Simulation summary

When NiCo2Cu (R-3m, no. 166) is calculated with PET-OMat-S (machine-learned potential) (remark: without LO-TO splitting), the highest Γ-point phonon frequency is 278 cm⁻¹.
We ran PET-OMat-S (machine-learned potential) on MnP-type NiSi (Pnma) (remark: without LO-TO splitting) and found that its highest Γ-point phonon frequency is 410 cm⁻¹. In the lab, NiSi (Pnma) shows a highest zone-centre phonon of 398 cm⁻¹ (film, Raman scattering at room temperature).
We ran optB88-vdW on Zn3HgS3Se (P3m1, no. 156) (remark: without LO-TO splitting) and found that its highest Γ-point phonon frequency is 324 cm⁻¹.
When Fe2TaW (Fm-3m, no. 225) is calculated with EAM (force field) (remark: without LO-TO splitting), the highest Γ-point phonon frequency is 242 cm⁻¹.
We ran PET-OMat-S (machine-learned potential) on Ni2Co2SiGe (P3m1, no. 156) (remark: without LO-TO splitting) and found that its highest Γ-point phonon frequency is 363 cm⁻¹.
We ran MACE-MPA-0 (machine-learned potential) on TaVN2 (Imm2) (remark: without LO-TO splitting) and found that its highest Γ-point phonon frequency is 566 cm⁻¹.
We ran DFT (PBEsol) on lithium antimonate (LiSbO3) (R-3, no. 148) (remark: without LO-TO splitting) and found that its highest Γ-point phonon frequency is 630 cm⁻¹.
When a sheet of carbon (C) (+1% uniaxial strain in its plane, at right angles to a shortest lattice vector, other dimensions held) is calculated with rSCAN (remark: doubtful: the k-mesh, or the interpolation on it, may be too coarse; without LO-TO splitting), the highest Γ-point phonon frequency is 1601 cm⁻¹.
When ordered AlAs0.5Sb0.5 (P3m1, no. 156) is calculated with DFT (PBE) (remark: without LO-TO splitting), the highest Γ-point phonon frequency is 345 cm⁻¹.
We ran DFT (PBE) on yttrium tantalate (YTaO4) (P-4m2, no. 115) (on the lattice of InTaO4) (remark: without LO-TO splitting) and found that its highest Γ-point phonon frequency is 653 cm⁻¹. Measurements on unstrained YTaO4 (M fergusonite (monoclinic)) find a highest zone-centre phonon of 825 cm⁻¹ (Raman-active modes only, Raman spectroscopy).
When Bi4PO4Br (C2/m) is calculated with DFT (PBEsol) (remark: without LO-TO splitting), the highest Γ-point phonon frequency is 481 cm⁻¹.
We ran DFT (PBE) on rock-salt indium monotelluride (at 4.5 GPa) (remark: without LO-TO splitting) and found that its highest Γ-point phonon frequency is 103 cm⁻¹.
When 3R-MoSSe (R3m) (-1% biaxial strain in the (0001) plane) is calculated with MACE-MPA-0+D3(BJ) (machine-learned potential) (remark: without LO-TO splitting), the highest Γ-point phonon frequency is 437 cm⁻¹. When MoSSe (Janus 2H-type monolayer, P3m1) is measured, the highest zone-centre phonon is 444 cm⁻¹ (monolayer, 10 K, Raman).
When Sc2YTiO6 (P4/mmm, no. 123) is calculated with MACE-MPA-0 (machine-learned potential) (remark: without LO-TO splitting), the highest Γ-point phonon frequency is 783 cm⁻¹.
When aluminum thiophosphate (AlPS4) (P-42c, no. 112) (+1% biaxial strain in the (001) plane) is calculated with PBE+D3(BJ) (remark: without LO-TO splitting), the highest Γ-point phonon frequency is 579 cm⁻¹.
When LuOI (P4/nmm) (+1% biaxial strain in the (001) plane) is calculated with PBE+D3(BJ) (remark: without LO-TO splitting), the highest Γ-point phonon frequency is 520 cm⁻¹.
When Ni5Hg4Ga (P4/m) is calculated with PET-OMat-S (machine-learned potential) (remark: without LO-TO splitting), the highest Γ-point phonon frequency is 224 cm⁻¹.
We ran SevenNet-0 (machine-learned potential) on NbTiSiGe (Pm) (remark: without LO-TO splitting) and found that its highest Γ-point phonon frequency is 341 cm⁻¹.
We ran r2SCAN meta-GGA on AlGaPSb (Pmm2, no. 25) (-1% biaxial strain in the (010) plane) (remark: without LO-TO splitting) and found that its highest Γ-point phonon frequency is 401 cm⁻¹.
When Nb3HfN4 (R-3m, no. 166) is calculated with PET-MAD-S 1.6 (machine-learned potential) (remark: without LO-TO splitting), the highest Γ-point phonon frequency is 506 cm⁻¹.
We ran DFT (PBEsol) on HgCa3O4 (P4/mmm, no. 123) (remark: without LO-TO splitting) and found that its highest Γ-point phonon frequency is 473 cm⁻¹.
When Zr2GaLiO6 (P4/mmm, no. 123) is calculated with SevenNet-0 (machine-learned potential) (remark: without LO-TO splitting), the highest Γ-point phonon frequency is 747 cm⁻¹.
When PtNiCo2 (C2/m) is calculated with EAM (force field) (remark: without LO-TO splitting), the highest Γ-point phonon frequency is 289 cm⁻¹.
We ran PBEsol+D3(BJ)-ATM on ordered Ge0.5Si0.5C (P-6m2, no. 187) (+0.5% uniaxial strain along [0001]) (remark: without LO-TO splitting) and found that its highest Γ-point phonon frequency is 937 cm⁻¹.
We ran CHGNet 0.3.0 (machine-learned potential) on barium iron niobate (Ba2FeNbO6) (P4/mmm, no. 123) (remark: without LO-TO splitting) and found that its highest Γ-point phonon frequency is 644 cm⁻¹.
When Sn3ZrS8 (R-3m, no. 166) (+1.5% biaxial strain in the (0001) plane) is calculated with r2SCAN meta-GGA (remark: without LO-TO splitting), the highest Γ-point phonon frequency is 330 cm⁻¹.
We ran r2SCAN meta-GGA on Al4NiPt3 (R3, no. 146) (-0.5% biaxial strain in the (0001) plane) (remark: without LO-TO splitting) and found that its highest Γ-point phonon frequency is 376 cm⁻¹.
When ZnHg3S2Se2 (Cm, no. 8) is calculated with DFT-LDA (remark: without LO-TO splitting), the highest Γ-point phonon frequency is 297 cm⁻¹.
We ran PET-OMAD-S+D3(BJ) (machine-learned potential) on ordered In0.5Ga0.5S (P63mc, no. 186) (on the lattice of InGaSe2) (remark: without LO-TO splitting) and found that its highest Γ-point phonon frequency is 301 cm⁻¹.
We ran MACE-MPA-0 (machine-learned potential) on CuPt-ordered GaAlAs2 (R3m) (at 1.5 GPa) (remark: without LO-TO splitting) and found that its highest Γ-point phonon frequency is 340 cm⁻¹.
We ran PET-OMat-S (machine-learned potential) on CoAuAg6In4 (Cm) (remark: without LO-TO splitting) and found that its highest Γ-point phonon frequency is 160 cm⁻¹.
We ran PBE+D3(BJ) on ordered AlSe0.5S0.5 (P-6m2, no. 187) (remark: without LO-TO splitting) and found that its highest Γ-point phonon frequency is 484 cm⁻¹.